Computed values

ordered In0.75Ga0.25Te (space group P3m1) was studied in PBE+D3(BJ), where its volume equals 33.8 Å³ per atom.

CrSi2 (space group P6422) was studied in WC, where its volume equals 11.7 Å³ per atom. Experimentally, CrSi2 (P6422) has a volume of 12.02 Å³/atom (diffraction).